Experimentally, Li2Te (Fm-3m) has a volume of 22.93 Å³/atom (diffraction). Within r2SCAN+rVV10, lithium telluride (P4/nmm, no. 129) is found to have a V/N of 21.3 Å^3/atom. rock-salt thorium monocarbide was studied in r2SCAN+rVV10, where its V/N equals 19.1 Å^3/atom.